| Compound | Symmetry | Case | Method | Remark | Calculated bandgap energy [eV] | experiment |
|---|---|---|---|---|---|---|
| monoclinic hafnium titanate (HfTiO₄) | P2₁/m, #11 | - | DFT (r2SCAN) | - | 4.01 | HfTiO4 (orthorhombic, Pbcn): optical gap = 3.42 eV (film, as deposited, indirect allowed transition, XPS Hf:Ti 0.48:0.52, optical absorption) |
| Lu2Al2GeSi | Imm2 | (100) surface, 7.9 Å film | DFT (PBEsol) | - | 0.00 | - |
| rhombohedral antimony(III) telluride (Sb₂Te₃) | R3̄m, #166 | two-dimensional crystal, 3 layers | hybrid DFT (HSE06) | - | 0.43 | bulk Sb2Te3 (tetradymite, R-3m): band gap = 0.3 eV (298 K) |
| α-lithium aluminum oxide | R3̄m, #166 | - | hybrid DFT (HSE06) | - | 8.33 | - |
| Cs7K5In2As6 | Pm | - | DFT (PBE) | - | 0.45 | - |
| rhombohedral AgLiCl₂ | R3̄m, #166 | (101̄0) slab, 4.3 Å film | HSE06@PBE | - | 2.97 | - |
| orthorhombic Cs₂Pt₃S₄ | Fmmm, #69 | - | PBE0@PBE | - | 3.41 | - |
| monoclinic Au₂MgZnPt₈ | Cm, #8 | - | DFT (PBEsol) | - | 0.00 | - |
| hexagonal barium nonahydridorhenate (BaReH₉) | P6₃/mmc, #194 | - | DFT (PBE) | - | 3.85 | - |
| scheelite-type PbWO4 | I41/a | (001) surface, 11.9 Å film | PBE0@PBE | - | 4.96 | bulk PbWO4 (I41/a): band gap = 4.7 eV (thermoluminescence and photocurrent) |
| rhombohedral BiSbSe₃ | R3m, #160 | two-dimensional crystal, 2 layers | hybrid DFT (HSE06) | - | 0.69 | - |
| InGaSSe | R3m | sheet, 3 layers | PBE0 | - | 2.20 | - |
| molybdenum (Mo) | - | (001) surface slab, about 8 Å thick, with Ag for the outermost Mo | MS2 | - | 0.00 | - |
| Pt2GeSi | - | (100) film, about 7 Å thick ({110} on the underlying tetragonal axes), with Ti for the outermost Ge | DFT (PBEsol) | - | 0.00 | - |
| orthorhombic HfZr₂TiS₈ | Amm2, #38 | - | hybrid DFT (HSE06) | - | 1.67 | - |
| tetragonal Na3PS4 | P-421c | - | HSE06@PBE | - | 3.34 | band gap = 4.05 eV (powder, UV-vis diffuse reflectance) |
| orthorhombic HfScW₂V₂ | Imm2, #44 | - | SCAN | - | 0.00 | - |
| orthorhombic Ce₂Al₂GeSi | Imm2, #44 | (010) slab, 4.2 Å film | DFT (PBE) | - | 0.00 | - |
| hexagonal lithium bismuthide (Li₃Bi) | P6₃/mmc, #194 | (0001) slab, 8.5 Å film | SCAN | - | 1.15 | bulk Li3Bi (Fm-3m): band gap = 0.7 eV (thermal gap) |
| monoclinic Sc₃AlN₄ | C2/m, #12 | - | DFT (PBEsol) | - | 0.22 | - |
| monoclinic InSb₃SeTe₅ | Pm, #6 | two-dimensional crystal, 2 layers | optB88-vdW | doubtful: the gap is so narrow that the bands may be crossed or inverted | 0.09 | - |
| trigonal lutetium fluoride (LuF₃) | P3̄m1, #164 | (101̄0) slab, 13.2 Å film | HSE06@PBE | - | 9.91 | - |
| Mg5ZnO6 | C2/m | (100) surface, 12.8 Å film | DFT (PBE) | - | 3.09 | - |
| AlAs | - | (110) film, about 14 Å thick, with N for the outermost As | DFT-LDA | - | 0.00 | - |
| CdCl2-type cobalt(II) chloride | - | two-dimensional crystal, 3 layers | rVV10 | - | 0.51 | CoCl2 (R-3m): band gap = 3.9 eV (film, 1 layer, scanning tunnelling spectroscopy at low temperature) |
| perovskite MgGeO3 | Pnma | (001) surface, 9.9 Å film | HSE06@PBE | - | 3.59 | bulk MgGeO3 (Pbca): optical gap = 5.68 eV (polycrystal, 295 K, diffuse reflectance) |
| tetragonal LiSbO₂ | P4mm, #99 | two-dimensional crystal, 2 layers | PBE0@PBE | - | 3.37 | - |
| CoNiP2 | Pmma | - | DFT (PBE) | - | 0.00 | - |
| orthorhombic Ga₂AlAs₃ | Imm2, #44 | (010) slab, 18.1 Å film | GLLB-SC | - | 1.70 | - |
| zinc-blende aluminum antimonide | - | - | DFT (PBEsol) | - | 1.16 | band gap = 1.62 eV (300 K) |
| orthorhombic SnGeSi | Imm2, #44 | (100) slab, 6.2 Å film, hydrogen-capped | DFT (PBEsol) | - | 0.91 | - |
| L12 lanthanum tristannide | Pm3̄m, #221 | (111) slab, 8.2 Å film | DFT (PBEsol) | - | 0.00 | bulk LaSn3 (Pm-3m): band gap = 0 eV (a metal, no gap) |